{"compound": "Sc2SnSe4", "space_group": "Pnma", "method": "r2SCAN+rVV10", "magnetic moment [μB per atom]": 0.00}
{"compound": "Ca6In2O", "space_group": "Fm-3m", "method": "r2SCAN", "remark": "the magnetic order is undecided", "highest magnetic moment on any atom [μ_B]": 0.16, "μ_0M_s [T]": 0.08, "magnitude of the spin polarization at the Fermi level [%]": 53}
{"compound": "CsTi2O4F", "space_group": "Pna21", "method": "r2SCAN", "EST (electron) [eV]": 0.78, "electron polaron level below the CBM [eV]": 1.77, "self-trapping energy EST of an electron polaron on a metal or metalloid atom [eV]": 0.78}
{"compound": "MoO3", "space_group": "I23", "experiment": "MoO3 (orthorhombic layered, Pnma): band gap 3.0 eV", "method": "HSE06", "calculated bandgap [eV]": 2.79}
{"compound": "HfMo6S14Cl12", "space_group": "C2/m", "method": "HSE06", "calculated bandgap [eV]": 2.85}
{"compound": "Ni10O9", "space_group": "R-3m", "method": "r2SCAN", "formation energy [eV atom⁻¹]": -1.06}
{"compound": "BaUP2", "space_group": "R-3m", "method": "HSE06", "calculated bandgap [eV]": 0.00}
{"compound": "TlInP2", "space_group": "I-42d", "method": "r2SCAN+rVV10", "average volume per atom [Å³ per atom]": 26.3}
{"compound": "BaAc2O4", "space_group": "I-42d", "method": "r2SCAN", "mass density [g/cc]": 8.84, "E_coh per atom [eV atom⁻¹]": 6.20}
{"compound": "V2ZnAl2C", "space_group": "P63/mmc", "method": "r2SCAN+rVV10", "average volume per atom [Å³ per atom]": 13.0}
{"compound": "YNiSn3", "space_group": "Cmmm", "method": "r2SCAN", "average volume per atom [Å³ per atom]": 23.1}
{"compound": "Bi7Cu8GeS16", "space_group": "Pm", "method": "r2SCAN", "formation energy [eV atom⁻¹]": -0.35}